{"formula": "CaCu5-type lanthanum pentanickel", "xc": "optB88-vdW", "magnetization M [μB per atom]": 0.21}
{"formula": "Lu4Pt2CoNiSb4", "sg": "R3m", "xc": "MACE-MPA-0 (machine-learned potential)", "elastic tensor component C44 [GPa]": 53.91, "highest Γ-point phonon frequency of the simulation cell [1/cm]": 189.3}
{"formula": "ScInN2", "sg": "R-3m, No. 166", "xc": "r²SCAN+D3(BJ)", "hole conductivity effective mass (directional harmonic mean) [m0]": 0.423, "G_VRH [GPa]": 121.7, "modulus of elasticity (Hill average) [GPa]": 304.7, "elastic tensor component C11 [GPa]": 408.1, "elastic tensor component C12 [GPa]": 117.1}
{"formula": "SrS2 (strontium disulfide)", "sg": "I4/mcm, No. 140", "case": "P_S, substituted fraction x = 1/16", "experimental value": "SrS2 (C2/c): band gap 2.47 eV (nanostructure, diffuse reflectance)", "xc": "DFT-r2SCAN", "remark": "doubtful", "calculated largest energy gap near the Fermi level [eV]": 0.978}
{"formula": "In7Sb7S7P2Te12", "sg": "P1, No. 1", "case": "close dopant pair", "xc": "PBEsol+D3", "calculated highest occupied to lowest unoccupied eigenvalue gap [eV]": 0.000}
{"formula": "LiC6", "sg": "P6/mmm", "case": "B substituting for C, 2.78% B", "xc": "DFT-PBEsol", "DOS within ~0.4 eV of EF [states/eV per atom]": 0.158}
{"formula": "MgGeO3 (magnesium metagermanate)", "sg": "C2/m, No. 12", "case": "(001) facet, film thickness 11.5 Å", "xc": "DFT-PBE", "mean nearest-neighbour (NN) spacing [Å]": 1.809, "film thickness (nucleus to nucleus) [Å]": 10.40, "shortest interatomic contact [Å]": 1.716}
{"formula": "(100)-oriented Ag2CeYSe4 surface", "sg": "C2/m, No. 12", "case": "film thickness 12.3 Å", "xc": "DFT-PBEsol", "magnetization M [μB per atom]": 0.12}
{"formula": "MnP-type nickel monosilicide", "sg": "Pnma, No. 62", "case": "As_Si, substituted fraction x = 1/16", "xc": "PET-OMat-S (machine-learned potential)", "ΔE_sub [eV]": 0.66}
{"formula": "Ta2NbC3", "sg": "Immm, No. 71", "xc": "DFT-PBE", "volume [A^3/atom]": 11.2}
{"formula": "Ba2InBi", "sg": "Amm2, No. 38", "xc": "DFT-PBE", "remark": "without LO-TO splitting", "top zone-centre optical mode [1/cm]": 103}
{"formula": "(10-11)-oriented SrCd2As2 surface", "sg": "P-3m1, No. 164", "case": "film thickness 10.2 Å", "xc": "DFT-PBEsol", "EA [eV]": 3.31}